Calculated properties

According to HSE06 fit to orders, Monte Carlo, NiMnTi2O6 [R3] has a Curie temperature from HSE06 energy mapping of 49 K.

According to HSE06 fit to orders, Monte Carlo, BiMnO3 [C2/c] (transition: Curie) has a Curie temperature from HSE06 energy mapping of 348 K. Measurements on BiMnO3 (C2/c) find a Curie temperature of 100 K (roughly, by magnetometry, on a single crystal).